First-principles data

compound	symmetry	case	experiment	method	remark	result
cubic ordered Sc0.25Al0.75N	Pm-3m, cubic	-	-	HSEsol	-	calculated maximum gap around the Fermi energy 3.373 eV; calculated ε(lowest unoccupied) − ε(highest occupied) 3.373 eV
Hg2STe	P3m1	(11-20) surface, 8.8 Å film	-	HSE06	-	valence band maximum below the vacuum level 5.76 eV
MoNiSi	F-43m	Fe substituting for Ni, 1 in 8	-	PBE	-	electronic DOS in a window of about ±0.4 eV centered on the Fermi energy 1.154 states/eV per atom; near-E_F spin polarization 9.28 %; total magnetization of the cell 5.709 μ_B; maximum site-projected spin moment 0.672 μ_B
monoclinic InGa2ScO6	Cm, monoclinic	-	-	LDA	-	calculated VBM–CBM gap 2.44 eV
SnGeSi	Cm	(010) surface, 6.2 Å film, hydrogen-capped	-	rVV10	-	valence band maximum below the vacuum level 4.84 eV
cubic BaFeO3	Pm-3m, cubic	-	saturation moment per atom 0.7 μB (cubic perovskite, powder, in a saturating field, magnetisation)	PBE	-	magnetization M 0.71 μB per atom
TiCoCu2	Pmmm	(110) surface, 4.3 Å film	-	PBE	-	WF 4.46 eV
wurtzite AlN	-	-	formation enthalpy -318 kJ/mol, or -1.65 eV/atom (298 K, Kubaschewski thermochemical tables)	PET-MAD-S 1.6 (machine-learned potential)	-	E_f -1.65 eV/atom
hexagonal MoP	P63/mmc, hexagonal	C_P, 6.25% C substitution	-	PBEsol	-	unit cell dimension a 3.187 Å; c-axis lattice parameter 12.65 Å; average distance from the impurity site to the 6 nearest atoms 2.288 Å; per-atom volume change ΔV/V_0 -1.613 %
Ca4PSbI2	C2/m	-	-	HSE06@PBE	-	calculated VBM–CBM gap 1.77 eV
Ga2SeS	R3m	-	-	HSE06@PBE	-	calculated smallest direct gap 1.876 eV
Hf4ZrNbN6	P3m1	Pb substituting for Hf (site 1 of 4), 25% Pb	-	PBE	-	electronic DOS in a window of about ±0.4 eV centered on the Fermi energy 0.292 states/eV per atom
trigonal ordered ZnS0.5Te0.5	P3m1, trigonal	(11-20) surface, slab thickness = 6.1 Å	-	HSE03	-	calculated smallest direct gap 2.961 eV
rhombohedral Au5Sn	R32, rhombohedral	Au_Sn^{×}, 24-atom cell, Au-rich growth conditions	-	PET-OMat-S (machine-learned potential)	-	formation enthalpy 0.02 eV
monoclinic ordered In0.2Ga0.4Al0.4As	Cm, monoclinic	-	-	PBE	-	unit cell dimension a 13.66 Å; b-axis lattice constant 4.126 Å; c-axis lattice parameter 10.10 Å; calculated density 4.574 g cm⁻³; average distance from each atom to its closest neighbor 2.500 Å; conventional unit-cell parameter β 119.4 degrees
monoclinic NiCu5	C2/m, monoclinic	(010) surface, slab thickness = 15.1 Å	-	LDA	doubtful	electronic DOS in a window of about ±0.2 eV centered on the Fermi energy 0.443 states/eV per atom
Cs6CuAgO2	P-6m2	-	-	WC	doubtful: it includes the strain energy of another functional's geometry	alloy formation enthalpy from the P63/mmc parent compounds Cs3AgO and Cs3CuO 0.234 meV/atom
orthorhombic ScAlTa2O8	Imm2, orthorhombic	Nb_Ta (site 2 of 2), substituted fraction x = 1/6	-	PBEsol	-	unit cell dimension a 6.593 Å; b-axis lattice constant 6.619 Å; c-axis lattice parameter 6.094 Å; average distance from the impurity site to the 6 nearest atoms 1.991 Å; per-atom volume change ΔV/V_0 -0.122 %
wurtzite InP	P63mc, hexagonal	(10-10) surface, slab thickness = 7.2 Å	InP (F-43m): ionisation energy 5.7 eV (sum of gap and electron affinity)	PBEsol	-	valence band maximum below the vacuum level 5.20 eV
GeSn7	P-43m	neutral Sn vacancy (next to 1 Ge and 3 Sn), 32-atom cell	-	PBE	-	average displacement of first-nearest-neighbor atoms away from the defect site -0.549 Å; largest displacement of a host atom 0.600 Å
body-centered tetragonal In	-	(001) surface, slab thickness = 13.9 Å	-	PBE	-	average distance from each atom to its closest neighbor 3.345 Å; separation of the film's two opposite outermost atomic planes 11.59 Å
rhombohedral ordered YSc0.5In0.5N2	R3m, rhombohedral	V_Sc^{×}, 32-atom supercell at -3.6% (0001) epitaxial strain	-	PBEsol	doubtful: the moment doesn't fit the electron count, so bands are partly filled on this k-mesh	total magnetization of the cell 2.12 μ_B; maximum site-projected spin moment 0.384 μ_B
tetragonal TaNbN	P4/nmm, tetragonal	(100) surface, slab thickness = 4.7 Å	-	LDA	-	WF 4.09 eV
tetragonal ordered FeS0.5Se0.5	P4mm, tetragonal	-	-	rev-vdW-DF2	-	mean atomic volume 17.0 Å3/atom